Computed values

- C2SiW (P6_3mc): DFT (PBEsol) length of lattice vector a 3.089 Å, lattice parameter c 11.19 Å
- hexagonal ILi, Te_I defect, 1 in 18: revPBE+D3(BJ) net magnetic moment of the simulation cell (spin only) 1 Bohr magnetons, largest local spin magnetic moment μ_spin 0.903 Bohr magnetons
- α-quartz O2Si (P3_121), Ga_Si defect, 1 in 9: PBE+D4 net magnetic moment of the simulation cell (spin only) 1 Bohr magnetons, largest local spin magnetic moment μ_spin 0.198 Bohr magnetons
- AlAs2Ga (P1): DFT (PBE) length of lattice vector a 4.061 Å, lattice constant b 7.029 Å, lattice parameter c 10.73 Å
- GeSiO4 (I-4), Al substituting for Si, under +2.25% of biaxial strain in the (001) plane, 1 in 4: DFT (PBE) length of lattice vector a 5.161 Å, lattice parameter c 7.620 Å, avg. dopant–NN distance (4 neighbors) 1.751 Å, volume change per atom 3.038 %
- Si (R-3m), neutral Si interstitial, under +1% of biaxial strain in the (111) plane, 32-atom cell, from the pure elements: SCC-DFTB (tight binding) formation energy E_f 6.4 eV
- SrPtGe3 (I4mm), Ca substituting for Sr, 20% Ca: DFT (r2SCAN) N(E) within ~0.4 eV of E_F 0.296 states/eV per atom
- KO3Cl phase II (R3m), neutral Cl vacancy, 45-atom cell, from the pure elements: vdW-DF (remark: doubtful: it includes the strain energy of another functional's geometry) formation energy E_f 0.6 eV
- wurtzite MgO: DFT (PBE) volume 12 Å3/atom; vs lab value: MgO (Fm-3m): volume = 9.35 Å³/atom (300 K, diffraction)
- L10 NiCu (P4/mmm): DFT (PBE) formation enthalpy 0.1 eV per atom
- MgCdZn4O6 (P3m1), Mn substituting for Zn (site 2 of 4), 25% Mn: PBE+U net magnetic moment of the simulation cell (spin only) 4.975 Bohr magnetons, largest local spin magnetic moment μ_spin 4.467 Bohr magnetons
- Ni, (111) film, about 10 Å thick, with Au for the outermost Ni: DFT (PBE) N(E) within ~0.2 eV of E_F 1.209 states/eV per atom, DOS spin polarization near E_F -72.39 %, largest local spin magnetic moment μ_spin 0.728 Bohr magnetons